Simulation summary

## Sc4Sb3Se (Cmmm)
r2SCAN meta-GGA results
V/N: 24.2 Å³/atom

## NdMgCu4 (F-43m)
r2SCAN meta-GGA results
V/N: 16.0 Å³/atom

## TiNiGa (P-62m)
r2SCAN meta-GGA results
V/N: 13.6 Å³/atom
observed: volume 14.08 Å³/atom (diffraction)

## TlMoO2(PO4) (Fddd)
r2SCAN meta-GGA results
V/N: 15.0 Å³/atom
observed: volume 14.89 Å³/atom (diffraction)

## Ni5ZrO4(BO3)2 (Pnma)
r²SCAN+U results
V/N: 9.8 Å³/atom

## HfTa3N6 (P2_1/m)
r2SCAN meta-GGA results
V/N: 10.9 Å³/atom

## SrCa5O6 (C2/m)
r2SCAN meta-GGA results
V/N: 14.3 Å³/atom

## AgCu2AsTe4 (I-42m)
r2SCAN meta-GGA results
V/N: 28.0 Å³/atom

## LiGaGe2Se6 (Cc)
HSEsol results
V/N: 26.1 Å³/atom

## La2Pd6Sb (C2/m)
r2SCAN meta-GGA results
V/N: 20.1 Å³/atom

## In2GeS (I-42d)
HSEsol results
V/N: 26.9 Å³/atom

## wurtz-stannite Cu2CdSiSe4
r2SCAN meta-GGA results
V/N: 22.4 Å³/atom

## MnCr2O8 (P-1)
r²SCAN+U results
V/N: 13.6 Å³/atom

## AgCd2GaS4 (Pmn21)
r2SCAN meta-GGA results
V/N: 23.5 Å³/atom
observed: volume 23.30 Å³/atom (293 K, diffraction)

## Y4NiAg (F-43m)
r2SCAN meta-GGA results
V/N: 25.0 Å³/atom

## AgCd2GaO4 (I-4)
HSE06 hybrid DFT results
V/N: 15.0 Å³/atom

## SrPd3O6 (Cmmm)
r²SCAN+rVV10 results
V/N: 12.0 Å³/atom

## ordered CdTe0.125Se0.875 (F-43m)
HSE06 hybrid DFT results
V/N: 29.7 Å³/atom

## CdI2-type GeS2
r²SCAN+rVV10 results
V/N: 19.8 Å³/atom
observed: GeS2 (I-42d): volume 22.88 Å³/atom (diffraction)

## ordered Mg0.8Hg0.2S (C2/m)
r²SCAN+rVV10 results
V/N: 18.8 Å³/atom

## BaPdCuAl5 (P4mm)
r2SCAN meta-GGA results
V/N: 19.9 Å³/atom

## CaSn4Te5 (Immm)
r²SCAN+rVV10 results
V/N: 31.9 Å³/atom

## Cu8Ge (I4/mmm)
revTPSS results
V/N: 11.6 Å³/atom

## CaTm2Te4 (P2/m)
r2SCAN meta-GGA results
V/N: 34.0 Å³/atom

## Tl3TaO4 (Imm2)
r²SCANh results
V/N: 21.4 Å³/atom

## Nb3Fe8Al (P3m1)
r2SCAN meta-GGA results
V/N: 13.4 Å³/atom

## MgAg5 (Cmmm)
revTPSS results
V/N: 16.9 Å³/atom

## V2Si2O7 (Fd-3m)
r²SCAN+rVV10 results
V/N: 8.6 Å³/atom

## Sc2UO6 (P321)
r2SCAN meta-GGA results
V/N: 12.8 Å³/atom

## anti-ThCr2Si2-type La2BiO2
r2SCAN meta-GGA results
V/N: 23.7 Å³/atom

## Au6Cd8Al (R-3)
r2SCAN meta-GGA results
V/N: 20.7 Å³/atom

## SrZnOTe (Cmcm)
r2SCAN meta-GGA results
V/N: 21.9 Å³/atom